Calculated properties

| crystal | space group | case | experiment | method | remark | result |
|---|---|---|---|---|---|---|
| ordered AlAs₀.₅Sb₀.₅ | R3m | neutral Li interstitial (Liᵢ), 28-atom cell, μ_i = μ_i(pure element) | - | GGA-PBEsol | - | formation energy 0.1 eV |
| Hf₃CN₂ | P2/m | substitutional S on the N site (S_N) (site 1 of 3), 1 in every 8 substituted | - | GGA-PBE | - | density of states within about 0.4 eV of the Fermi level 0.265 states/eV per atom |
| TaVSb₂O₁₀ | Cm | - | - | LDA | - | hole mass (harmonic mean over directions) 2.077 m_e |
| Sn₂GeSi₃N₈ | Imm2 | neutral Si antisite on the Sn site (Si_Sn), 28-atom cell, μ_i = μ_i(pure element) | - | SevenNet-l3i5 (machine-learned potential) | - | formation energy -3.0 eV |
| pyrite-type palladium diselenide(0 1 0) | - | 6.3 Å slab | - | GGA-PBEsol | - | density of states within about 0.2 eV of the Fermi level 0.261 states/eV per atom |
| titanium monosilicide(1 0 0) | Cmmm | 7.2 Å slab | - | LDA | - | density of states within about 0.2 eV of the Fermi level 0.696 states/eV per atom |
| In4TeSe2S | P3m1 | neutral Te vacancy, 32-atom cell | - | WC | - | computed widest gap near the Fermi level 0.323 eV; computed gap between filled and empty levels 0.323 eV |
| zinc blende ZnSe(1 1 0) | - | 8.1 Å slab | electron affinity = 4.12 eV ((110) face, photoemission ionisation energy minus band gap) | GGA-PBE | - | electron affinity 3.9 eV |
| Cd₂Hg₃Zn₃S₈ | P3m1 | substitutional Au on the Zn site (Au_Zn) (site 2 of 3), doped with 11.1% gold | - | PBE+D4 | doubtful: the moment doesn't fit the electron count, so bands are partly filled on this k-mesh | net spin moment of the cell 0.597 μB; largest spin moment on one atom 0.149 μB |
| MgZrO3 | R-3 | - | - | MACE-MPA-0 (machine-learned potential) | - | elastic constant C44 63.76 GPa; Poisson's ratio (Hill average) 0.288; longitudinal speed of sound in a polycrystal 7.170 km/s; transverse speed of sound in a polycrystal 3.911 km/s; elastic Debye temperature 566.1 K |
| zinc blende indium phosphide(1 1 0) | - | 6.2 Å slab | electron affinity = 4.4 eV ((110) face, derived from the photoelectric threshold) | PBE+D3 | - | electron affinity 4.6 eV |
| TaWTe₄ | P6̄m2 | neutral Te interstitial (Teᵢ), 24-atom cell, μ_i = μ_i(pure element) | - | PET-OMAD-S (machine-learned potential) | doubtful: it includes the strain energy of another functional's geometry | formation energy 2.5 eV |
| In2GaSb2As | Cm | Al substituting for Ga, 1 in 6 | - | r²SCAN | - | substitution energy -0.2 eV |
| MgZnO2 | R-3m | neutral F interstitial, 28-atom cell, from the pure elements | - | AM05 | doubtful: it includes the strain energy of another functional's geometry | formation energy 2.2 eV |
| Ga₂AlAs₂Sb(1 0 0) | Pmn2₁ | 4.1 Å slab | - | vdW-DF-C09 | - | ionization potential 5.1 eV |
| zinc metastannate | P2/c | substitutional Al on the Sn site (Al_Sn), doped with 25% aluminum | - | RPBE | doubtful | net spin moment of the cell 0.002 μB; largest spin moment on one atom 0.000 μB |
| Ti₄NbN₅ | R3̄m | - | - | GGA-PBE | - | formation energy -1.6 eV/atom |
| In | Im-3m | (110) surface, 5.4 Å film | In (I4/mmm): work function = 4.09 eV (polycrystal, photoelectric effect) | RPBE | - | work function 3.9 eV |
| VNbS4 | Cmmm | - | - | GGA-PBEsol | - | lattice constant a 8.217 Å; lattice constant b 8.279 Å; lattice constant c 3.216 Å; density 4.131 g/cm³; mean distance to the nearest neighbour 2.331 Å; shortest distance between two atoms 2.290 Å |
| Ge₂PBr | - | neutral vacant Ge site (Va_Ge) (5-fold site) in a sheet, with +2% equibiaxial in-plane strain applied to a 32-atom cell | - | PW91 | doubtful | ionization potential 5.4 eV |
| matlockite (PbFCl) | P4/nmm | substitutional S on the Cl site (S_Cl), 1 in every 8 substituted | - | r²SCAN | - | net spin moment of the cell 0.997 μB; largest spin moment on one atom 0.521 μB |
| anti-PbCl2-type cesium selenide(0 0 1) | - | 16.0 Å slab | - | GGA-PBEsol | - | surface energy 0.2 J/m2 |
| hexagonal lanthanum chloride | - | - | static permittivity = 9.66 (hexagonal, single crystal, along c, 293 K, IR reststrahlen reflection fit) | GGA-PBEsol | - | static dielectric constant 9 |
| Ta4NbC5 | R-3m | B substituting for C (site 2 of 3), 6.67% B | - | SCAN | - | density of states within about 0.4 eV of the Fermi level 0.312 states/eV per atom |
| GeSi₂C₂Sn | P3m1 | neutral C antisite on the Ge site (C_Ge), simulation box of 24 atoms | - | GGA-PBEsol | - | mean outward shift of the defect site's first shell of neighbours -0.256 Å; largest shift of a host atom 0.281 Å |
| Ir₃RuRh₆Ni₂Al₁₂ | Fmm2 | - | - | GGA-PBE | - | volume 13 Å³/atom |
| InSc₂N₃ | P3m1 | - | - | LDA | - | computed band gap 1.8 eV |
| hexagonal close-packed ruthenium(0001) | - | 17.0 Å slab | work function = 5.52 eV (single crystal, (0001) face, photoemission) | GGA-PBE | - | work function 5.0 eV |
| calcium fluoride | Fm3̄m | - | band gap = 11.8 eV | GW (G0W0@PBE) | - | computed band gap 10.7 eV |
| ordered In₀.₅Ga₀.₅Bi(112̄0) | R3̄m | 8.5 Å slab | - | WC | doubtful | density of states within about 0.2 eV of the Fermi level 0.522 states/eV per atom |
| SiSSe | P3m1 | nanosheet, 2L | - | LDA | - | electron effective mass 0.25 m_e |
| GeSi₂N₄(0 1 0) | P2₁/m | 7.5 Å slab | - | GGA-PBE | - | surface energy 2.4 J/m2 |